HfNF (Pmmn) by r²SCAN+D4 → theoretical least direct gap 2.70 eV
vacancy-ordered double perovskite Cs2HfCl6 by HSE06 hybrid DFT → theoretical least direct gap 5.53 eV; vs observed: optical gap 5.6 eV (powder, photoluminescence excitation maximum of the intrinsic 375 nm emission)
Hg2CrO4 (P2/c) by HSE06 hybrid DFT → theoretical least direct gap 2.47 eV
rock-salt BaO (Fm-3m) by HSE06 hybrid DFT → theoretical least direct gap 3.30 eV, density 6.02 g/cm³; vs observed: smallest direct gap 3.98 eV (NaCl type, single crystal, 2 K, direct gap at X point), density 6.02 g/cm³ (halite type)
KSrPSe4 (P21/m) by HSE06 hybrid DFT → theoretical least direct gap 2.50 eV
InAlSb2O8 (C2/c) by PBE0 → theoretical least direct gap 4.40 eV, density 6.52 g/cm³
NbReO6 (R3) by HSE06 hybrid DFT → theoretical least direct gap 3.23 eV
Tl3VSe4 (I-43m) by r²SCAN+rVV10 → theoretical least direct gap 1.76 eV
calcite-type InBO3 (R-3c) by HSE06 hybrid DFT → theoretical least direct gap 5.28 eV
FeAsP3 (P21) by HSE06 hybrid DFT → theoretical least direct gap 1.75 eV
KInClF3 (Cmcm) by HSE06 hybrid DFT → theoretical least direct gap 5.73 eV
Bi2Zn5Si4F36 (P-3) by HSE06+D3 → theoretical least direct gap 4.87 eV, density 4.50 g/cm³, energy above competing phases 2 meV/atom
PbReO4Cl (Pmn21) by HSE06+D3 → theoretical least direct gap 4.82 eV, density 6.91 g/cm³, energy above competing phases -4 meV/atom
ordered Cs0.5Na0.5S (P63/mmc) by HSE06 hybrid DFT → theoretical least direct gap 2.05 eV
Ca2SiO4 (Pna21) by r2SCAN meta-GGA → theoretical least direct gap 5.38 eV
Tl2ZrS3 (P21/m) by HSE06 hybrid DFT → theoretical least direct gap 1.42 eV
KVO2(OH)2 (Fdd2) by B3LYP → theoretical least direct gap 5.77 eV, density 2.26 g/cm³
RuAsSe (P21/c) by r²SCAN+rVV10 → theoretical least direct gap 1.41 eV
YBi2O4Cl (P4/mmm) by HSE06 hybrid DFT → theoretical least direct gap 2.74 eV
AlOBr (Pmmn) by r²SCAN+rVV10 → theoretical least direct gap 5.31 eV
ordered GeSe0.5S0.5 (P21/m) by HSE06 hybrid DFT → theoretical least direct gap 1.58 eV; vs observed: GeSe0.5S0.5 (alloy, Pnma): smallest direct gap 1.38 eV (polarised absorption and photoreflectance)
RbYO2 (P63/mmc) by HSE06 hybrid DFT → theoretical least direct gap 5.43 eV
Li2HfO3 (C2/c) by HSE06 hybrid DFT → theoretical least direct gap 6.13 eV, density 6.65 g/cm³, energy above competing phases 5 meV/atom; vs observed: Li2HfO3 (Cc): density 6.54 g/cm³ (directly measured, not X-ray density)
BN (P-6m2) by r²SCAN+D4 → theoretical least direct gap 5.11 eV; vs observed: BN (hexagonal (h-BN), P63/mmc): smallest direct gap 6.4 eV (film, 300 K, photocurrent spectroscopy)